{"formula": "Al8AsPSb6", "sg": "Amm2, #38", "case": "+3.6% shear, axes [001] and [100]", "xc": "PBEsol", "theoretical band gap [eV]": 0.63}
{"formula": "W2TiVO8", "sg": "Immm, #71", "case": "(001) in-plane biaxial strain of +2.4%", "xc": "PBE", "remark": "not the ground state", "theoretical band gap [eV]": 0.00}
{"formula": "wurtzite gallium arsenide", "sg": "P6_3mc, #186", "xc": "AM05", "theoretical band gap [eV]": 0.47, "experiment": "GaAs (F-43m): band gap 1.43 eV (bulk)"}
{"formula": "GeSi2N4", "sg": "P2_1/m, #11", "case": "(001) in-plane biaxial strain of +2%", "xc": "LDA", "theoretical band gap [eV]": 3.13}
{"formula": "Al4PBi2Sb", "sg": "P3m1, #156", "xc": "HSE06", "theoretical band gap [eV]": 0.00}
{"formula": "Hg7SeSTe5", "sg": "Cm", "case": "+0.75% biaxial strain in the (001) plane", "xc": "LDA", "theoretical band gap [eV]": 0.00}
{"formula": "NaLiNb2O6", "sg": "R3, #146", "case": "+1.5% shear, axes [0001] and [11-20]", "xc": "PBE", "theoretical band gap [eV]": 3.10}
{"formula": "SnSb2S2Te2", "sg": "R3m", "case": "+2.4% biaxial strain in the (0001) plane", "xc": "HSE06", "remark": "doubtful: the step to a band edge, which was taken from another method's bands, may not hold here", "theoretical band gap [eV]": 0.29}
{"formula": "PtInSn", "sg": "Pmmn, #59", "xc": "WC", "theoretical band gap [eV]": 0.00}
{"formula": "ScBiAl2O6", "sg": "R3, #146", "xc": "HSE06", "theoretical band gap [eV]": 4.20}
{"formula": "HfNbZrTiO8", "sg": "I-4", "case": "+2.4% biaxial strain in the (001) plane", "xc": "PBE", "theoretical band gap [eV]": 0.00}
{"formula": "21R-SiC", "sg": "R3m", "case": "+1.5% uniaxial strain along [0001], other dimensions held", "xc": "PBE+D3", "theoretical band gap [eV]": 2.04, "experiment": "unstrained SiC (21R, R3m): band gap 2.86 eV (exciton energy gap, at 4.2 or 6 K)"}
{"formula": "NiAuSn6Bi2", "sg": "C2", "case": "-1.5% biaxial strain in the (010) plane", "xc": "PBEsol", "theoretical band gap [eV]": 0.00}
{"formula": "CsPbBr2I", "sg": "P4/mmm, #123", "case": "(100) in-plane biaxial strain of +1.6%", "xc": "PBE+D3", "theoretical band gap [eV]": 1.41}
{"formula": "BaAlSiH", "sg": "P3m1, #156", "xc": "HSE06@PBE", "theoretical band gap [eV]": 1.14}
{"formula": "magnesium selenate (MgSeO4)", "sg": "Cmcm, #63", "xc": "HSE06@PBE", "theoretical band gap [eV]": 5.06}
{"formula": "manganese sulfide (MnS)", "sg": "Fm-3m, #225", "xc": "HSE03", "remark": "not the ground state", "theoretical band gap [eV]": 0.00}
{"formula": "HfZr3O8", "sg": "Amm2", "case": "-3% biaxial strain in the (001) plane, other dimensions held", "xc": "r²SCAN", "theoretical band gap [eV]": 4.86}
{"formula": "RuMoP", "sg": "P-62m, #189", "xc": "PBEsol", "theoretical band gap [eV]": 0.00, "experiment": "RuMoP (Pnma): band gap 0 eV (a metal, no gap)"}
{"formula": "HfZrS4", "case": "2D slab, uniaxial Δa/a_0 = +1.2%, with a the shortest lattice vector", "xc": "HSE06@PBE", "theoretical band gap [eV]": 2.20}
{"formula": "Rb5AgTe3", "sg": "P-62m, #189", "xc": "HSE06@PBE", "theoretical band gap [eV]": 1.74}
{"formula": "Mg4S2SeTe", "sg": "Cmmm, #65", "xc": "PBE", "theoretical band gap [eV]": 1.03}
{"formula": "lead bromide (PbBr2)", "sg": "Cmce, #64", "case": "ε_biax = +1% in the (001) plane, all other strains zero", "xc": "GW (G0W0@LDA)", "theoretical band gap [eV]": 3.78, "experiment": "unstrained PbBr2 (Pnma): band gap 4.1 eV (8 K, two-photon excitation spectroscopy)"}
{"formula": "Pt2CuPb", "sg": "Fm-3m", "case": "on the lattice of Pt2CuHg", "xc": "WC", "theoretical band gap [eV]": 0.00}
{"formula": "Ge2SbAlSe5", "sg": "P3m1", "case": "+1.6% biaxial strain in the (0001) plane", "xc": "HSE06@PBE", "theoretical band gap [eV]": 0.76}
{"formula": "AlCu", "sg": "R-3m, #166", "case": "ε_[0001] = -1.2%, uniaxial", "xc": "rSCAN", "theoretical band gap [eV]": 0.00, "experiment": "unstrained AlCu (C2/m): band gap 0 eV (metallic, no gap)"}
{"formula": "orthorhombic magnesium germanium nitride", "sg": "Pna2_1, #33", "case": "ε_[001] = +0.75%, uniaxial", "xc": "HSE06@PBE", "theoretical band gap [eV]": 4.10, "experiment": "MgGeN2 (Pna21): band gap 4.28 eV (film, optical transmittance)"}
{"formula": "lithium antimonide (Li3Sb)", "sg": "Fm-3m, #225", "case": "cell parameters taken from Li3Bi", "xc": "PBE", "theoretical band gap [eV]": 0.67, "experiment": "unstrained Li3Sb (β, Fm-3m): band gap 1.25 eV"}
{"formula": "NaCaNbBiO6", "sg": "F-43m, #216", "xc": "LAK", "theoretical band gap [eV]": 0.00}
{"formula": "cubic perovskite lanthanum aluminate", "xc": "HSE06@PBE", "theoretical band gap [eV]": 5.17, "experiment": "LaAlO3 (perovskite): band gap 5.6 eV (d-state bandgap)"}
{"formula": "WMoO4", "sg": "P-6m2, #187", "xc": "HSE06", "theoretical band gap [eV]": 0.97}
{"formula": "InGaBi2", "sg": "P4/mmm", "case": "+3% biaxial strain in the (001) plane", "xc": "LDA", "theoretical band gap [eV]": 0.00}